MACE-MPA-0 (machine-learned potential) gives Cu2CdSnO4 in P-3m1 (+0.8% biaxial strain in the (11-20) plane) an average volume per atom of 15.1 Å³/atom.
PBEsol gives trigonal cesium hexafluorotitanate in P-3m1, #164 (+2.4% [1-100] uniaxial strain, lateral dimensions fixed) a strain energy of 0.877 meV/atom and a stress along the uniaxial loading direction (positive for tension) of 1.047 GPa.
PET-OMat-S (machine-learned potential) gives tetragonal Zr2V2GeSi in P4mm, #99 a compression modulus of 147 GPa.
r2SCAN+rVV10 predicts that cubic Ni2CuSn in F-43m, #216 (under an applied pressure of 1.5 GPa) has an average volume per atom of 12.8 Å³/atom. Experiment gives Ni2CuSn (Fm-3m) at ambient pressure a volume of 13.05 Å³/atom (diffraction).
PBE predicts that WTaSe2Te2 in P3m1 has a density of states within about 0.4 eV of the Fermi energy of 0.417 states/eV per atom.
SevenNet-l3i5 (machine-learned potential) gives rhombohedral In4AlSb5 in R3m, #160 a compression modulus of 38 GPa.
PBE+D3(BJ) predicts that rhombohedral AuInI4 in R-3m, #166 has an E_f of -0.46 eV atom⁻¹.
PET-MAD-S 1.6 (machine-learned potential) gives tetragonal SrPd2AsBi in I4mm, #107 an E_f of -0.70 eV atom⁻¹.
PBEsol gives rhombohedral ScCdInO4 in R3m, #160 (under an applied pressure of 5 GPa) an average volume per atom of 13.3 Å³/atom.
PBEsol predicts that Sr2TiPbO6 in P4/mmm has an E_f of -2.46 eV atom⁻¹.
r²SCAN gives orthorhombic CsScI4 in Cmmm, #65 an E_f of -1.64 eV atom⁻¹.
PET-MAD-S 1.6+D3(BJ) (machine-learned potential) predicts that greenockite (cadmium sulfide) ((0001) in-plane biaxial strain of -1.6%) has a strain energy of 3.630 meV/atom and a mean in-plane stress (negative in compression) of -1.440 GPa.
PBE gives tetragonal Ag3Na5O4 in I4/mmm, #139 (remark: doubtful) a directionally averaged hole effective mass (harmonic mean) of 2.087 m0.
r2SCAN+D3(BJ) predicts that rhombohedral PbSnAs2 in R3m, #160 (remark: doubtful) has a me* of 0.38 m0.
rSCAN gives NiCuSnBi in P3m1 an average volume per atom of 19.1 Å³/atom.
LDA gives PtS2 in P-3m1 (remark: without LO-TO splitting) a top zone-centre optical mode of 330 cm⁻¹. When PtS2 (P-3m1) is measured, the highest zone-centre phonon is 343 cm⁻¹ (film, Raman).
r²SCAN predicts that monoclinic Zr2WTaSi4 in Pm, #6 has a density of states within about 0.2 eV of the Fermi energy of 0.462 states/eV per atom.
MACE-MPA-0 (machine-learned potential) predicts that CaCu5-type LaCo5 ((0001) in-plane biaxial strain of +0.75%) has a strain energy of 0.746 meV/atom and a mean in-plane stress (negative in compression) of 1.079 GPa.
PBE+D3(BJ) predicts that trigonal GeSnS3Se in P3m1, #156 ((0001) in-plane biaxial strain of -3%) has an average volume per atom of 20.8 Å³/atom.
BLYP predicts that monoclinic Si3Ge5 in Cm, #8 has a calculated VBM–CBM gap of 0.21 eV.
LDA predicts that a sheet of In2GaSb3S9 has a calculated VBM–CBM gap of 1.01 eV.
PBE predicts that SnPbSi6 in R3m has a frequency of the lowest Γ-point optical mode (negative values denote imaginary frequencies) of 48.40 cm⁻¹.
r2SCAN+rVV10 gives tetragonal RbCuTaN2 in P-4m2, #115 a density of states within about 0.2 eV of the Fermi energy of 0.560 states/eV per atom.
PBEsol predicts that Sn9Si7 in Cmm2 has an average volume per atom of 27.6 Å³/atom.